At the DFT (PBEsol) level, CaZrO3 (space group Cmcm) shows a static dielectric constant ε0 of 26.9. When CaZrO3 (perovskite, Pnma) is measured, the static permittivity is 28 (ceramic, approximate). According to rSCAN, tetragonal AgGa2AsTe2 (space group I-4m2, No. 119) has a computed VBM–CBM gap of 0.20 eV. At the DFT (PBEsol) level, Heusler ScCu2Ga (space group Fm-3m, No. 225) shows a computed VBM–CBM gap of 0.00 eV. At the GW (G0W0 from r2SCAN) level, monoclinic CdMg2Te3 (space group Cc, No. 9) shows a computed VBM–CBM gap of 3.13 eV. At the AM05 level, FeCN2 (space group P-6m2) shows an atomic volume of 9.7 Å³ per atom. In the lab, FeCN2 (P63/mmc) shows a volume of 10.87 Å³/atom (293 K, diffraction). According to DFT (PBEsol), TaPd2 (space group Immm) (+1.2% biaxial strain in the (001) plane) has a lowest zone-center optical phonon frequency (negative if imaginary) of 115.0 cm^-1. At the CHGNet 0.3.0+D3(BJ) (machine-learned potential) level, monoclinic SO2 (space group P21, No. 4) shows a lowest zone-center optical phonon frequency (negative if imaginary) of 58.04 cm^-1. According to HSE06 hybrid DFT, Ti2MoRu9 (space group P-3m1) has a ΔEf of -0.16 eV per atom.